First-principles data

r2SCAN0+SOC gives Tl3NaBr4 [Cmmm, no. 65] (+2% axial strain in the [010] direction) a calculated band gap of 3.31 eV.
r2SCAN+D3(BJ) predicts that PdNb2S4Se2 [C2/m] (-0.5% uniaxial strain along [010]) has a density of states within about 0.2 eV of the Fermi level of 0.159 states/eV per atom, an energy relative to the unstrained cell of 0.227 meV/atom and a uniaxial stress, positive in tension of -0.798 GPa.
vdW-DF2 predicts that Zn3Ca2S4Se [I-4m2, no. 119] has a mean electron mass of 0.22 m_e.
DFT-r2SCAN gives SnBa2S4 [Ama2, no. 40] a hole mass (harmonic mean over directions) of 0.867 m_e.
WC gives NiGe [I41/amd, no. 141] a density of states within about 0.2 eV of the Fermi level of 0.714 states/eV per atom and a mean Fermi velocity of 3.735 10⁵ m/s.
DFT-PBEsol gives ScPdF6 [P-1] a density of states within about 0.2 eV of the Fermi level of 0.547 states/eV per atom.
PBEsol+DMFT gives Ni2TaHf3 [Fmm2, no. 42] a largest lasting moment of a d shell in the paramagnet of 0.032 μB, a largest instantaneous moment of a d shell of 1.050 μB and a mass enhancement of the quasiparticles of 1.044.
GW (G0W0 from HSE06) gives SnHf2GeO8 [I-4m2, no. 119] a calculated band gap of 5.69 eV.
DFT-HSE06 gives Zn2MgO3 [Pmm2, no. 25] a calculated band gap of 3.08 eV. As measured, Zn2MgO3 (alloy, P63mc) has a band gap of 3.99 eV (film, optical transmission).
SCAN gives AlIn4Ir4B [C2/m, no. 12] a density of states within about 0.4 eV of the Fermi level of 0.326 states/eV per atom.
DFT-r2SCAN gives Pd5Zr [Cmmm, no. 65] a lattice constant a of 4.004 Å, a lattice constant b of 11.75 Å, a lattice constant c of 4.003 Å, a density of 10.99 g/cm³ and a mean distance to the nearest neighbour of 2.783 Å.
DFT-HSE06 gives AlGa3PAs3 [R3m, no. 160] (at a pressure of 2 GPa) a volume of 21.7 Å³/atom.
PET-MAD-S 1.6 (machine-learned potential) predicts that AlMoTi2 [Ama2, no. 40] has a bulk modulus of 130 GPa.
OFR2 gives β-ZrSi (biaxially strained by +3% in the (010) plane) a volume of 18.2 Å³/atom. In the lab, unstrained ZrSi (Cmcm) shows a volume of 17.49 Å³/atom (diffraction).
HSE12s+SOC gives ZnCoHf [Cmcm, no. 63] a density of states within about 0.2 eV of the Fermi level of 0.480 states/eV per atom.
DFT-PBEsol gives ZnMg2S3 [P-3m1, no. 164] a volume of 16.8 Å³/atom.
DFT-PBEsol predicts that Nb4AsP3 [Pmm2] has a bulk modulus of 196 GPa.
r2SCAN+D3(BJ) predicts that Na2SiTeO6 [R3] (remark: doubtful) has a hole mass (harmonic mean over directions) of 5.514 m_e.
DFT-PBEsol predicts that Al3Au4 [I4/mmm, no. 139] (+5.4% [110]/[001] shear strain) has a calculated band gap of 0.00 eV.
DFT-r2SCAN predicts that dhcp Pd [P63/mmc] (+1.6% uniaxial strain along [11-20], other dimensions held) has a mean distance to the nearest neighbour of 2.765 Å, a shortest distance from Pd to its first shell of neighbours of 2.765 Å and a longest distance from Pd to its first shell of neighbours of 2.800 Å.
vdW-DF-cx predicts that Sn2HfSe6 [R-3, no. 148] has an energy of formation of -0.66 eV/atom.
DFT-PBEsol gives SnAg2STe2 [Cmc21, no. 36] an elastic Debye temperature of 161.7 K.
MACE-MPA-0 (machine-learned potential) predicts that Mn2NiAl3 [P4/mmm] has a bulk modulus of 138 GPa.
DFT-PBEsol predicts that Sr2BaO3 [Immm, no. 71] has a calculated band gap of 2.33 eV.
DFT-r2SCAN predicts that AlGa4InSb6 [P3m1, no. 156] (remark: doubtful: the gap is so narrow that the bands may be inverted) has a hole mass (harmonic mean over directions) of 0.080 m_e.
r2SCAN+SOC gives AlBNSb [Pmm2, no. 25] a density of states within about 0.2 eV of the Fermi level of 0.233 states/eV per atom and a mean Fermi velocity of 7.436 10⁵ m/s.
DFT-HSE06 gives HfY2P3 [P-3m1, no. 164] a lowest optical phonon at the zone centre (negative if imaginary) of 98.81 cm⁻¹.
DFT-PBEsol predicts that PbGe9 [Cm] has a volume of 24.4 Å³/atom.
DFT-r2SCAN gives PtNa2Se2 [Cmc21, no. 36] (+2.4% axial strain in the [010] direction) (remark: without LO-TO splitting) a top optical phonon of 229 cm-1.
DFT-r2SCAN predicts that ZrAuIn [F-43m] (-0.75% biaxial strain in the (111) plane) has a volume of 22.4 Å³/atom.
WC gives Pb2TlCsCl6 [R3, no. 146] a mean electron mass of 0.97 m_e.
vdW-DF predicts that Ni2ZrB2 [I4/mmm, no. 139] has a calculated band gap of 0.00 eV.